Simulation summary

Compound	Space group	Theory	Mean atomic volume [Å3/atom]	experiment
TiBr2	P-3m1	BEEF-vdW	29	-
K2CrO4	Pnma	r²SCAN	16	volume 16.84 Å³/atom (diffraction)
PbFCl-type barium fluorochloride	-	BEEF-vdW	25	volume 23.25 Å³/atom (diffraction)
MnSn2	I4/mcm	vdW-DF-cx	19	volume 20.13 Å³/atom (diffraction)
Rh2TiSn	I4/mmm, tetragonal	PBE0	15	-
chalcopyrite copper gallium telluride	-	r2SCANh	27	-
copper iron sulfide (CuFeS2)	I-42d, tetragonal	rev-vdW-DF2	18	volume 18.22 Å³/atom (diffraction)
alpha-potassium bifluoride	-	optB88-vdW	13	volume 13.68 Å³/atom (diffraction)
CZTSe (Cu2ZnSnSe4)	I-42m, tetragonal	optB86b-vdW	23	volume 22.93 Å³/atom (diffraction)
Cr3B4	Immm, orthorhombic	r2SCANh	8	volume 8.20 Å³/atom (diffraction)
paraelectric SbSI	Pnma	r2SCAN0	32	volume 29.49 Å³/atom (diffraction)
filled skutterudite LaRu4Sb12	-	optB88-vdW	24	-